As measured, Li2S (Fm-3m) has a volume of 15.62 Å³/atom (diffraction). With MS2, we obtain for antifluorite dilithium sulfide a volume per atom of 15.2 Å^3/atom.
With DFT (PBE), we obtain for TaW (Cmmm) a volume per atom of 17.0 Å^3/atom.
With DFT (PBEsol), we obtain for Lu2PtCoSb2 (R3m) a volume per atom of 20.9 Å^3/atom.
Calculations on L10 NiPt (P4/mmm) with vdW-DF-cx yield a volume per atom of 13.0 Å^3/atom.